Cu1 O2 Sr1 (Cmcm) was studied in r²SCAN, where its largest atomic moment equals 0.50 μB, its magnetisation equals 0.00 T and its lead of parallel spins over the best other order equals -87 meV per magnetic atom.
Ce6 O12 U1 (R-3) was studied in r²SCAN (remark: the magnetic order is undecided), where its largest atomic moment equals 0.94 μB, its magnetisation equals 0.23 T, its size of the spin polarisation at Fermi level equals 100 % and its lead of parallel spins over the best other order equals 2 meV per magnetic atom.
Rubidium incorporated on the strontium sublattice (RbSr) in Br2 Sr3 Te2 (R-3m) was studied in the study of a defect (r²SCAN+rVV10, against HSE06's band edges, with one trapped carrier's self-interaction removed), where its defect's formation energy in mid-gap, under the growth that favours it equals 0.39 eV.
F1 N1 O1 Sr3 (Pnma) was studied in HSE, where its computed band gap equals 2.9 eV.
The (001) surface of Y2CdSe4 (Cmc21) was studied in r²SCAN+rVV10 (remark: may be polar), where its surface energy equals 0.7 J/m2.
the As3 Ga1 Sn1 Zn1 (001) surface (Imm2) was studied in r²SCAN+rVV10, where its surface energy equals 0.8 J/m2.
Co1 Si1 Ta1 (Pnma) was studied in r²SCAN, where its shear modulus equals 150 GPa and its Young's modulus equals 377 GPa.
Within r²SCAN, As2 Hf4 Pd1 Te4 (P2/m) is found to have a density of 9.36 g/cm³, an energy above competing phases of 85 meV/atom, a cohesive energy of 4.96 eV/atom and a states at Fermi level of 0.39 per eV per atom.
Within RPBE, the delta-Pd2Al3 (01-11) surface (slab: large) is found to have an adsorption energy of CO by RPBE of -0.52 eV.
Hf2 N4 Y1 Zr1 (P6_3/mmc) was studied in r²SCAN, where its magnetic moment equals 0.0 μB/atom.
Within PBEsol ΔSCF, scaled to measurement, Gd1 O2 Rb1 (R-3m) is found to have an estimated energy of Ce³⁺'s lowest 4f-5d absorption of 2.37 eV.
Within r²SCAN, Al1 N1 (F-43m) is found to have a formation energy of -1.6 eV/atom. In the lab, Al1 N1 (P63mc) shows a formation enthalpy of -318 kJ/mol (298 K, Kubaschewski thermochemical tables).
Within r²SCAN, KSiON (Cmce) is found to have a computed band gap of 3.5 eV.
Fe1 N1 Ni4 (Cmmm) was studied in r²SCAN (remark: the magnetic order is undecided), where its magnetic moment equals 0.0 μB/atom.
A neutral oxygen vacancy (VO) in O4 Ru1 Ti1 (Cmmm) was studied in r²SCAN, where its change of the net moment by a vacancy equals 0.01 μB.
Ag1 K1 Li1 S4 Sb1 (I-4) was studied in HSE, where its computed band gap equals 2.4 eV.
Within r²SCAN, Hf4Cu3Sb (I4/mmm) is found to have a volume of 20 Å³/atom.
Within r²SCAN+U+rVV10, the F15 Sn2 Ti2 (100) surface (P1) is found to have a surface energy of 0.2 J/m2.
the alpha-Sn (110) surface was studied in r²SCAN+rVV10, where its work function equals 4.5 eV. As measured, Sn (I41/amd) has a work function of 4.35 eV.
Within GGA-PBEsol, C1 Hf1 Mg2 N4 Ti2 (R3m) is found to have a volume of 10 Å³/atom.
ZnHfO3 (R-3) was studied in HSE06+D3, where its computed least direct gap equals 6.11 eV and its density equals 8.54 g/cm³.
Within HSE, Mg2 N2 O1 Sr2 (R-3m) is found to have a computed least direct gap of 3.31 eV.
Bi2 Mg1 O6 (I4/m) was studied in HSE, where its computed band gap equals 2.1 eV. Experimentally, Bi2 Mg1 O6 (P42/mnm) has an optical gap of 1.8 eV (diffuse reflectance).
Within HSE06 with spin-orbit coupling, K2MgBeP2 (Ibam) is found to have an excess of the least direct gap over the band gap by HSE06 with spin-orbit coupling of 0.04 eV and a narrowing of HSE06's band gap by spin-orbit coupling of 0.01 eV.
C8 Cu1 Ge4 Nb16 Se8 (R3m) was studied in r²SCAN, where its computed band gap equals 0.0 eV.
Cs2 Ge1 Mg1 S4 (P4_2/nnm) was studied in HSE06+D3, where its volume equals 26 Å³/atom.
Within r²SCAN+rVV10, Pd1 Se1 Si1 (Pca2_1) is found to have a formation energy of -0.5 eV/atom.
the Ba2 C3 (110) surface (C2/m) was studied in r²SCAN+rVV10, where its surface energy equals 0.8 J/m2.
Within r²SCAN, Al1 B6 Co6 Ga1 (Cmcm) is found to have a bulk modulus of 215 GPa.
Within r²SCAN, YAg3 (I4/mmm) is found to have a magnetic moment of 0.0 μB/atom.
The (10-1) surface of V2W2O11 (P-1) was studied in band alignment in G0W0 (on r²SCAN's bands) (remark: a learned potential puts a cut that couldn't be used 0.22 J/m² lower), where its ionisation energy by G0W0 equals 8.88 eV and its electron affinity by G0W0 at the most stable face equals 6.53 eV.
Within r²SCAN, Br1 C7 Ga4 Sc2 Zr10 (R-3m) is found to have a share of the equilibrium shape on its main form of face of 68 %, an elongation of the equilibrium shape of 1, a sphericity of the equilibrium shape of 0.64 and a formation energy of a 5 nm particle of -0.771 eV per atom.